DFT results

We ran HSE on BaMn2Sb2 (space group I4/mmm) (+3% uniaxial strain along [100], other dimensions held) (remark: not the ground state) and found that its DOS near E_F (about ±0.2 eV) is 0.124 states/eV per atom, its electron spin polarization in an energy window around E_F is -24.43 % and its max. atomic spin moment m_s is 4.654 μB. In the lab, BaMn2Sb2 (I4/mmm) shows an ordered moment of 3.83 μB (for Mn, at 6 K, by neutron diffraction, on a single crystal). When trigonal TlZnInCl6 (space group P312) is calculated with GGA-PBEsol, the E_f is -1.14 eV/atom. We ran PET-OMAD-S (machine-learned potential) on orthorhombic TaRh2 (space group Cmmm) (ε_biax = -1.6% in the (001) plane) and found that its volume is 14.4 Å^3/atom. We ran HSE on tetragonal Sr2Rh2GeSi (space group P4mm) and found that its DOS near E_F (about ±0.2 eV) is 0.421 states/eV per atom.